Ta4CoSi (P4/mcc): calculated and measured properties

### Lattice constant a
| source | value | notes |
|---|---|---|
| DFT (r2SCAN) | 6.17 Å | calculated |
| measured | 6.178 Å | polycrystal, 300 K, powder X-ray Rietveld |

### Debye temperature
| source | value | notes |
|---|---|---|
| DFT (PBEsol) | 397 K | calculated |
| SevenNet-l3i5 (machine-learned potential) | 237.2 K | calculated |
| measured | 346 K | polycrystal, calorimetric, heat capacity at 0.6-10 K |

### Lattice constant c
| source | value | notes |
|---|---|---|
| DFT (r2SCAN) | 4.971 Å | calculated |
| measured | 4.984 Å | polycrystal, 300 K, powder X-ray Rietveld |